crystal & symmetry & case & method & remark & volume per atom [Å3/atom] & experimental value \\
\hline
AlBP$_2$ & P$\bar{4}$m2, #115 & - & GGA-PBEsol & - & 15.7 & - \\
rhombohedral KNbO3 & R3m & -1.5% uniaxial strain along [1-100] & PET-OMat-S (machine-learned potential) & - & 13.7 & unstrained KNbO3 (P4mm): volume 12.98 Å³/atom (diffraction) \\
Sr$_2$CuO$_2$Cl & R$\bar{3}$m, #166 & - & r2SCAN+rVV10 & - & 20.9 & Sr2CuO2Cl (P3121): volume 21.34 Å³/atom (diffraction) \\
LaFe$_2$Si & R$\bar{3}$m, #166 & - & HISS & doubtful & 20.2 & - \\
VMo$_3$ & P4/mmm, #123 & - & HSE12 & - & 14.7 & - \\
RbNaS & P4/nmm, #129 & - & GGA-PBEsol & - & 27.2 & volume 27.78 Å³/atom (diffraction) \\
Sc$_4$Se$_3$STe$_2$ & C2, #5 & (010) plane strained biaxially by +2% & HSE & - & 27.2 & - \\
ScZnAlO$_4$ & R3m, #160 & - & r²SCAN & - & 10.8 & - \\
InGa2Al2P5 & Imm2 & - & PET-OMAD-S (machine-learned potential) & - & 21.2 & - \\
ZrCl4 & I-42m & at 4 GPa & rVV10 & - & 24.9 & ZrCl4 (P2/c) at ambient pressure: volume 27.82 Å³/atom (diffraction) \\
chalcopyrite CuGaS$_2$ & - & - & AM05 & - & 18.4 & volume 18.75 Å³/atom (diffraction) \\
Y6Pd2Li3Ag & I4mm & - & BEEF-vdW & - & 23.9 & - \\